DFT results

L10 PtCo in P4/mmm (sheared by +1.12% between the [100] and [001] axes) was studied in GGA-PBEsol, where its total magnetic moment per atom equals 1.08 μ_B/atom. In the lab, unstrained PtCo (P4/mmm) shows a net moment of 1.2 μB/atom.
Al7P2As3Bi2 in R3m (ε_biax = +1.6% in the (0001) plane) was studied in SG4, where its atomic volume equals 24.7 Å^3/atom.
Within PET-OMat-S (machine-learned potential), Sc4Pt3Zn in P4/mmm (+1.6% biaxial strain in the (001) plane) is found to have an atomic volume of 18.5 Å^3/atom.
Within GGA-PBEsol, ordered Sc2P0.5As0.5Bi in P2/m (ε_biax = -2% in the (010) plane) is found to have a computed band gap Eg of 0.00 eV.
C6H22Br4N2Sn in P-1 (under 1 GPa) was studied in r²SCAN+D3(BJ), where its average electron effective mass equals 1.02 mₑ.
Mn2Pb in P-62m was studied in GGA-PBEsol, where its atomic volume equals 17.1 Å^3/atom.
Within rVV10, 1T-PdSe2 in P-3m1 is found to have a bulk elastic modulus of 62 GPa.
SnKAs in P63mc was studied in LDA, where its atomic volume equals 29.4 Å^3/atom. In experiments on it, the volume is 31.21 Å³/atom (diffraction).
Within GW (G0W0 from PBE), ordered ZnS0.5Se0.5 in P-4m2 is found to have a computed band gap Eg of 2.65 eV.
CoCd6 in R-3 was studied in SevenNet-l3i5 (machine-learned potential), where its ΔHf equals 0.12 eV per atom.
Within GGA-PBEsol, Sn2In4Ag2Au3Cu in Pmm2 is found to have a ΔHf of -0.10 eV per atom.
Within LDA, TaMoCo8Al2 in P3m1 (remark: doubtful: it includes the strain energy of another functional's geometry) is found to have a ΔHf of -0.24 eV per atom.
Within MACE-MPA-0 (machine-learned potential), Pd2ZrMg in Cmmm is found to have an atomic volume of 17.8 Å^3/atom.
Within GGA-PBEsol, Zn3N2 (zinc nitride) in P-3m1 is found to have a power reflection coefficient at 589 nm of 28.74 %, a refractive index at 589 nm of 3.194, a k (589 nm) of 0.582, a refractive index at 193 nm of 2.040 and a k (193 nm) of 1.562.
Within HSE, ordered In0.25Al0.75P0.75As0.25 in P3m1 is found to have a ΔHf of -0.58 eV per atom.
Within r²SCAN, Na2N2F in C2/m is found to have a ⟨dNN⟩ (Na site, 8-fold coordination) of 2.485 Å.
Within GGA-PBEsol, L21 Co2MnSi (ε_biax = -1% in the (111) plane) is found to have a total magnetic moment per atom of 1.25 μ_B/atom. As measured, unstrained Co2MnSi (Fm-3m) has a saturation moment per atom of 1.225 μB.
Within r²SCAN, Ti4Ru2Fe4Ir2Zn3Ga in Fmm2 (remark: doubtful) is found to have an atomic volume of 13.7 Å^3/atom.
Within MACE-MPA-0 (machine-learned potential), In3BP3As in P3m1 is found to have a lowest optical phonon frequency at Γ (imaginary shown as negative) of 34.18 cm⁻¹.
Within r²SCAN0, ZnCs2ClI3 in Immm (in the Cs2CdClI3 lattice) is found to have a computed smallest direct gap of 3.986 eV.
ordered WSSe0.5Te0.5 in P3m1 was studied in r²SCAN+D3(BJ), where its lattice parameter a equals 3.286 Å, its lattice constant c equals 12.95 Å, its calculated density equals 8.752 g/cc, its average nearest-neighbour interatomic distance equals 2.486 Å, its shortest center-to-vertex distance in the Te coordination polyhedron equals 2.703 Å and its maximum distance from Te to its first-shell neighbors equals 2.703 Å.
Hf2NiSi3 in Fmmm was studied in MACE-MPA-0 (machine-learned potential), where its ΔHf equals -0.65 eV per atom.
Within GGA-PBEsol, 3R delafossite CuYO2 (ε_biax = +3% in the (0001) plane) is found to have an average electron effective mass of 0.65 mₑ.
Within M05-2X, RbCrVCl6 in P-31c is found to have a total magnetic moment per atom of 0.67 μ_B/atom.
K2TlScCl6 in P4/mmm was studied in PET-OMAD-S (machine-learned potential), where its lowest optical phonon frequency at Γ (imaginary shown as negative) equals -144.9 cm⁻¹.
Within r²SCAN, SnTa4C2Se in P-6m2 is found to have a computed band gap Eg of 0.00 eV.
SnSi7C8 in R3m (-1% biaxial strain in the (0001) plane) was studied in GFN1-xTB (tight binding), where its harmonic mean of the directional hole effective masses equals 1.334 mₑ.
Within GGA-PBEsol, γ-tellurium dioxide (-2% uniaxial strain parallel to [001]) is found to have a harmonic mean of the directional hole effective masses of 2.436 mₑ, a median optical excitation energy of 5.853 eV, a ΔE vs. the undeformed cell of 0.935 meV per atom and a σ (uniaxial, tension positive) of -0.808 GPa.
Al2Pd5Mg in I4/mmm was studied in EAM (force field) (remark: doubtful: it relaxed to a cell whose proportions differ from the given one's by over 8%), where its bulk elastic modulus equals 140 GPa.
Cd4Be3S6Se in R3m was studied in PET-OMat-S (machine-learned potential), where its ΔHf equals -0.67 eV per atom.
Within GGA-PBEsol, Ni2Cu2TeO6 in C2/m is found to have a ⟨dNN⟩ (Cu site, 4-fold coordination) of 2.058 Å.
Hg2Au2Ba3Sb4 in P-3m1 was studied in PET-OMAD-S (machine-learned potential), where its ΔHf equals -0.69 eV per atom.